DFT-PBEsol predicts that Ta5VRhNi (P1, #1) (ordered P1 structure with 58% unlike-atom pairs) has a density of states within about 0.4 eV of the Fermi level of 0.940 states/eV per atom and an energy relative to the Pmm2 order of 4.403 meV/atom.

mBJ predicts that monoclinic FeNbO4 (P2/c, #13) (+2% equibiaxial strain in (001), other strain components zero) has a net moment of 0.83 μB/atom.

DFT-PBEsol predicts that Rb2NaZnF6 (Fm-3m) has a density of states within about 0.2 eV of the Fermi level of 0.855 states/eV per atom, a shear modulus (Hill average) of 21.26 GPa, a Young's modulus (Hill average) of 54.76 GPa, a Poisson's ratio (Hill average) of 0.288, a longitudinal speed of sound in a polycrystal of 4.155 km/s and a transverse speed of sound in a polycrystal of 2.268 km/s.

MGGAC gives Cd3S2Te (P6_3mc, #186) a calculated smallest direct gap of 1.009 eV.

MACE-MPA-0 (machine-learned potential) gives NaBiTi2O6 (C2/c, #15) (remark: without LO-TO splitting) a top optical phonon of 821 cm-1.

DFT-HSE06 predicts that ZnGeN2 (R3m, #160) has a calculated smallest direct gap of 0.532 eV. In the lab, ZnGeN2 (beta-NaFeO2-type orthorhombic, Pna21) shows a band gap of 3.4 eV (powder, UV-vis diffuse reflectance).

DFT (LDA) gives HfTiV2Ge2 (Cmmm) (remark: doubtful: it includes the strain energy of another functional's geometry) an energy of formation of -0.62 eV/atom.

WC predicts that CaInSn (P6_3/mmc, #194) has a density of states within about 0.2 eV of the Fermi level of 0.371 states/eV per atom.

DFT-HSE06 gives Pb2Zn2SSe3 (R3m, #160) (in the Pb2Cd2SSe3 lattice) a mean distance to the nearest neighbour of 2.691 Å and a mean distance from the Zn site to its 4 nearest neighbours of 2.572 Å.

MACE-MPA-0+D3(BJ) (machine-learned potential) gives NbOBrI2 (C2/m, #12) ((010) biaxial strain, ε = +1%) a volume of 30.1 Å³/atom.

DFT-PBEsol predicts that CsAgZnSe2 (Cmme, #67) has a lowest optical phonon at the zone centre (negative if imaginary) of 23.25 cm⁻¹.

HSE06+D3(BJ) gives C11H17NO3 (P1, #1) (uniaxially strained by -1.5% along [001]) a calculated band gap of 5.65 eV.